Calculated properties

Within r2SCAN meta-GGA, hP16-tungsten triboride is found to have an energy of formation of -0.30 eV/atom.

copper(II) oxysulfate (Cu2O(SO4)) in #70 was studied in HSE06 hybrid DFT, where its calculated least direct gap equals 3.75 eV and its density equals 4.42 g/cm³. In the lab, Cu2O(SO4) (dolerophanite, C2/m) shows a density of 4.171 g/cm³ (298 K, X-ray diffraction).

La5Sn4 in #64 was studied in DFT (PBE), where its net moment equals 0.00 μB/atom.

V3Te4 in #12 was studied in DFT (PBE), where its largest atomic moment equals 1.95 μB, its magnetisation equals 0.00 T, its size of the spin polarisation at Fermi level equals 0.0 % and its lead of parallel spins over the best other order equals -29 meV per magnetic atom.

Rb2MgFeF6 in #139 (element: Fe) was studied in PBEsol+U+V (U and V by linear response), where its largest moment of an atom by PBEsol+U+V equals 3.40 μB.

Within r²SCAN+D4, POIBr2 in #62 is found to have a density of 3.64 g/cm³ and an energy above competing phases of 51 meV/atom.

Within r2SCAN meta-GGA, Y2InGe2 in #127 is found to have a bulk modulus of 73 GPa.

MnNi4Sb in #216 was studied in r2SCAN meta-GGA, where its net moment equals 0.85 μB/atom.

Within r²SCAN+rVV10, Cs2NiSe4 in #12 is found to have a mass that the first step takes up as O2 of 1.2 %.

Within r²SCAN+rVV10, cubic ruthenium ditelluride is found to have an energy given off on taking up O2 of 3.07 eV per molecule and a mass that the first step takes up as O2 of 26.9 %.

Sr2ScOsO6 in #87 was studied in HSE06 hybrid DFT, where its calculated least direct gap equals 2.19 eV.

Eu2Rh5B4 in #69 was studied in r2SCAN meta-GGA, where its calculated band gap equals 0.00 eV.

Within r2SCAN meta-GGA, NaMnCrCl6 in R3 is found to have a density of 2.79 g/cm³, an energy above competing phases of 76 meV/atom and a cohesive energy of 3.34 eV/atom.

BaCu2S2 in #69 was studied in r2SCAN meta-GGA, where its volume equals 21.8 Å³/atom. Measurements on BaCu2S2 (Pnma) find a volume of 19.67 Å³/atom (diffraction).

Within r2SCAN meta-GGA, NaMn2SnS6 in #12 is found to have a volume of 22.5 Å³/atom.

Within a test of r²SCAN's magnetic order (no splitting calculated), LiNd2RuO6 in #14 is found to have a mean altermagnetic splitting in HSE06 of 0.000 eV.

LaLu2Pt2 in #156 was studied in DFT (PBEsol), where its net moment equals 0.00 μB/atom.

Within r²SCAN+rVV10, PdTeS in P3m1 is found to have an energy of formation of -0.29 eV/atom.

ZnFe3O6 in R3 was studied in r2SCAN meta-GGA, where its density equals 5.54 g/cm³, its energy above competing phases equals 31 meV/atom and its cohesive energy equals 4.82 eV/atom.

Within G0W0@r²SCAN, zinc(II) sulfate (ZnSO4) in #82 is found to have a least direct gap by G0W0 from r2SCAN of 9.03 eV and an excess of the least direct gap over the band gap by G0W0 from r2SCAN of 0.58 eV.

Ba3Fe2RuO9 in #164 was studied in r2SCAN meta-GGA, where its energy of formation equals -2.19 eV/atom.

RuAsP in #31 was studied in r2SCAN meta-GGA, where its bulk modulus equals 180 GPa.

K2NaCrF6 in P4/mmm was studied in r²SCAN+U, where its net moment equals 0.00 μB/atom.

Within r²SCAN+rVV10, tetradymite-type Hf2PTe2 is found to have a net moment of 0.00 μB/atom.

Within HSE06+D3, Na4NbS2F3 in #156 is found to have an energy of formation of -2.33 eV/atom.

Within r²SCAN+rVV10, mercury monoxide (HgO) in #148 is found to have an energy of formation of -0.32 eV/atom. As measured, HgO (red, Pnma) has a formation enthalpy of -90.71 kJ/mol, or -0.4701 eV/atom (298 K).

Within HSE06 hybrid DFT, TlLuO2 in #166 is found to have a calculated least direct gap of 2.17 eV and a density of 10.49 g/cm³.

Within DFT (PBE), NaIr4B4 in #86 is found to have a density of 12.13 g/cm³, an energy above competing phases of -69 meV/atom, a cohesive energy of 6.46 eV/atom and a states at Fermi level of 0.41 per eV per atom.

Within r²SCAN+U+rVV10, CoVO4 in #109 is found to have a net moment of 0.00 μB/atom.

lithium borofluoride (LiBF4) in #9 was studied in r2SCAN meta-GGA, where its volume equals 14.9 Å³/atom. Experimentally, LiBF4 (P3121) has a volume of 12.67 Å³/atom (200 K, diffraction).

Within r2SCAN meta-GGA, Ra3CoO4 in R-3c is found to have a largest atomic moment of 2.23 μB, a magnetisation of 0.22 T and a lead of parallel spins over the best other order of 1.2 meV per magnetic atom.

TiMn5Cu3Sn in #8 was studied in r²SCAN+rVV10, where its largest atomic moment equals 3.82 μB, its magnetisation equals 0.00 T and its size of the spin polarisation at Fermi level equals 0.0 %.